Formula, Space group, Case, Method, Remark, Theoretical bandgap energy [eV], measured
NbZn2Ag, P4/mmm, at the lattice parameters of NbAu2Ag, DFT (LDA), -, 0.00, -
Pt2Se3S, P2/m, -, rVV10, -, 0.00, -
Cs2PbCl3I, I4mm, -, HISS+SOC, -, 2.63, -
GaAl2N3, P4/nmm, -, PBEsol+D3(BJ), -, 2.28, "GaAl2N3 (alloy, P63mc): band gap = 4.87 eV (film, optical transmittance and reflectance)"
TaTiSi, Fmmm, -, DFT-HSE06, -, 0.00, -
Ga2CO, P-4m2, -, PBE0-1/3, -, 3.02, -
BeZnSeTe, Pmm2, +0.5% uniaxial strain along [001], DD-r²SCANH, -, 2.62, -
Ti2Pt2PbSi, R3m, at the lattice parameters of Ti2Pt2GeSi, PBE0, -, 2.00, -
TaBiV2O10, Amm2, at the lattice parameters of TaNbV2O10, DD-PBE0+SOC, -, 2.79, -
CdVPd2, P4/mmm, -, DFT-HSE06, -, 0.00, -
antimony trioxide, P21/c, -2.4% isotropic strain within the (010) plane, GW (G₀W₀@HSE06), -, 3.68, unstrained Sb2O3 (phase not stated): band gap = 4.2 eV
Bi3O4Br, P4/mmm, -, DFT-HSE06, -, 2.07, -
ScY2AlN4, I-4, -, DFT-HSE06, -, 3.32, -
MgHgSe2, Pmn21, -, B3PW91, -, 1.68, -
Ga2Al3N5, R3m, "under biaxial strain of -3.6% in the (0001) plane, other dimensions fixed", DFT-HSE06, -, 4.12, "Al0.6Ga0.4N (alloy, wurtzite, P63mc): band gap = 4.72 eV (film, 295 K, optical transmission)"
Hf3TiCN3, P3m1, -, DFT-HSE06, -, 0.00, -
SnSi3O8, Pmmm, -, DFT-r2SCAN, -, 4.00, -
niobium gallium carbide MAX phase, -, "under biaxial strain of +2.4% in the (11-20) plane, other dimensions fixed", DFT-PBEsol, -, 0.00, -
NbWV2Si4, Pmm2, -, DFT-PBEsol, -, 0.00, -
InO, I4/mmm, -1% biaxial strain in the (001) plane, DFT (LDA), -, 0.86, -
monoclinic zirconia, P21/c, pressurized to 5 GPa, WC, -, 3.86, ZrO2 (P21/c) at ambient pressure: band gap = 5.5 eV
Ca4CuZn, P4/mmm, at the lattice parameters of Ca4AuZn, DFT-HSE06, -, 0.00, -
epsilon-indium monoselenide, -, uniaxial strain ε = +1.6% along [0001], HSE06+D3, -, 1.33, "unstrained InSe (P-6m2): band gap = 1.31 eV (4 K, near-band-edge photoluminescence peak)"
MoVP, P-62m, at the lattice parameters of NbVP, DFT-HSE06, -, 0.00, -
BaPtZnIn, R3m, -, vdW-DF3-opt2, -, 0.00, -
InAl6N7, R3m, -, DFT-HSE06, -, 2.53, -
strontium phosphide, P-3m1, -, revM06, -, 2.36, -
Ru2RhCo, P2/m, -, DFT-HSE06, -, 0.00, -
MgTaCu2, P4/mmm, -, HSE03, -, 0.00, -
Cd2SSe, I41/amd, +1.5% isotropic strain within the (001) plane, MS2, doubtful: the gap is so narrow that the bands may be crossed or inverted, 0.05, -
CsK2Br3, Immm, pressurized to 6 GPa, revM06, -, 7.28, -
L10 NiFe, P4/mmm, -, HISS, doubtful: the cell isn't fully relaxed, 0.00, -